Computed values

Crystal  Space group  System  experiment  Theory  Remark  Result
ordered LiBr0.5I0.5  Cm  Se_Br (site 1 of 2), 1/12 substitution  -  r2SCAN+rVV10  doubtful: it includes the strain energy of another functional's geometry  substitutional energy 2.95 eV
La2PtCu3  Fmmm  Ag substituting for Pt, 1 in 6  -  r2SCAN+SOC  doubtful: it includes the strain energy of another functional's geometry  substitutional energy 1.68 eV
ordered In0.25Al0.625Ga0.125Se0.5S0.5  Cm  -  -  HSE06+D3  -  density 3.698 g/cm^3; ⟨dNN⟩ 2.422 angstrom; unit cell dimension a 33.71 angstrom; unit-cell edge length b 3.710 angstrom; cell parameter along the c axis 6.426 angstrom; β (conventional cell) 101.0 deg
BiRuSc2 (110) surface  P4/mmm  slab thickness = 9.2 Å  -  r2SCAN  doubtful  DOS near EF (about ±0.2 eV) 0.745 states/eV per atom
As2Cu2Hf  P-3m1  neutral Cu_Hf, vs. pure elements, 30 atoms/cell  -  r2SCAN  -  E_f 3.50 eV
BaPSb2  C2/m  K_Ba, 1/8 substitution  -  GAM  -  substitutional energy 0.95 eV
CuTaZn2 (110) surface  P4mm  slab thickness = 4.0 Å  -  PBEsol  -  surface energy σ 1.79 J/m2
FePTi (10-10) surface  P-62m  slab thickness = 10.2 Å  -  PBEsol  -  DOS near EF (about ±0.2 eV) 0.828 states/eV per atom; degree of spin polarisation around EF -7.08 %; maximum local spin moment 2.004 μ_B
Cu3Pt4Sn  I4/mmm  neutral N_i, cell size N_atoms = 32  -  BEEF-vdW  -  DOS near EF (about ±0.4 eV) 0.391 states/eV per atom
Mg2S2SeZn  Cmc2_1  -  -  HSE06  -  unit cell dimension a 12.03 angstrom; unit-cell edge length b 6.986 angstrom; cell parameter along the c axis 6.541 angstrom
Co8Nb3Ti  P3m1  Sn_Nb (next to 12 Co and 4 Nb), 1/9 substitution  -  r2SCAN+rVV10  doubtful: it includes the strain energy of another functional's geometry  substitutional energy 0.11 eV
Mo3Ru5  P-6m2  (11-20) surface, 5.5 Å film  -  PET-MAD-S 1.6 (machine-learned potential)  -  surface energy σ 3.08 J/m2
Pt3Ti2 (001) surface  Cmcm  slab thickness = 4.6 Å  -  r2SCAN+SOC  -  work function φ 4.52 eV
B20 RuSi  -  Se_Si, 1/16 substitution  undoped RuSi (P213): band gap 0.26 eV (electrical transport)  HSE06  -  computed max. energy gap near EF 0.425 eV; computed E_gap (HOMO-LUMO) 0.000 eV
Al4As6BIn  P3m1  Ge_As (site 4 of 6), 1/24 substitution  -  PET-OMat-S (machine-learned potential)  -  substitutional energy 1.18 eV
cubic BaO3Zr  -  Ca_Ba, 1/7 substitution  -  LDA  doubtful: it includes the strain energy of another functional's geometry  substitutional energy 0.96 eV